crystal	space group	system	method	remark	result	observed
Y$_{2}$ScIrAl$_{3}$Sn$_{2}$	Amm2	in the unit cell of Y$_{2}$ScIrGa$_{3}$Sn$_{2}$	HSE06	-	calculated E$_{g}$ 0.00 eV	-
HfMn2Cu	P4/mmm	-	PBEsol	without LO-TO splitting	highest optical phonon frequency at Γ 217 cm^-1	-
Y$_{5}$PAs$_{4}$	Immm	(001) biaxial strain, ε = +1.6%	PET-OMat-S (machine-learned potential)	-	total energy per atom referenced to zero strain 5.775 meV atom⁻¹; average in-plane normal stress (+ tensile, − compressive) 2.324 GPa	-
Cd$_{3}$MgS$_{2}$Te$_{2}$	Pmm2	(100) biaxial strain, ε = +1.6%	DD-RSH-CAM	-	calculated E$_{g}$ 1.79 eV	-
AgAlSiTe$_{4}$	I$\bar{4}$	[001] axis strained uniaxially by +2.4%	PET-OMAD-S (machine-learned potential)	-	volume 29.8 Å³ per atom	-
Nb$_{6}$NiPt	Pm$\bar{3}$	-	HSE06	-	lowest Γ-point phonon frequency excluding acoustic modes (imaginary reported as negative) 75.16 cm^-1	-
Ir$_{3}$AgCu$_{2}$	P3m1	(10$\bar{1}$0) biaxial strain, ε = +0.5%	MACE-MPA-0 (machine-learned potential)	-	volume 14.3 Å³ per atom	-
Mg$_{2}$Cu$_{3}$ZnO$_{6}$	Pm	-	r2SCAN	doubtful: it includes the strain energy of another functional's geometry	formation enthalpy -1.60 eV/atom	-
As8Te3	R-3m	at 1 GPa	r²SCAN+D3(BJ)	doubtful: the k-mesh, or the interpolation on it, may be too coarse	mean density of states in a window of roughly ±0.4 eV centred on E$_{F}$ 0.200 states/eV per atom	-
MoPtSe$_{2}$Te$_{2}$	P$\bar{3}$m1	in the unit cell of HfPtSe$_{2}$Te$_{2}$	v2-sregTM	doubtful: the average over energy may be far from the value at the Fermi level itself, and can even change the other way	mean density of states in a window of roughly ±0.2 eV centred on E$_{F}$ 0.451 states/eV per atom	-
ScGe$_{3}$O$_{6}$H$_{3}$	R3m	under an applied pressure of 3 GPa	GLLB-SC	-	direction-averaged hole mass m$_{h}$ (harmonic mean) 3.745 m_e	-
monoclinic Nb$_{12}$O$_{29}$	-	(100) biaxial strain, ε = -1.6%	PBEsol	-	volume 13.7 Å³ per atom	unstrained Nb12O29 (C2/m): volume = 13.96 Å³/atom (diffraction)
NbMoAuAl$_{5}$	Pmm2	-	PBEsol	-	calculated E$_{g}$ 0.00 eV	-
Al$_{3}$Se$_{2}$S	C2/m	C2/m-ordered	PET-MAD-S 1.6 (machine-learned potential)	-	isotropic aggregate V$_{S}$ 3.017 km/s; θ$_{D}$ from elastic constants 376.4 K	-
CH$_{7}$Ga$_{3}$O	P$\bar{1}$	-	HSE06+BSE	-	lowest direct exciton binding energy 1.169 eV; photon energy of the first optically allowed exciton resonance 2.739 eV	-
Sr$_{6}$TeS$_{4}$Se	C2/m	under an applied pressure of 1 GPa	PBEsol	-	calculated E$_{g}$ 1.89 eV	-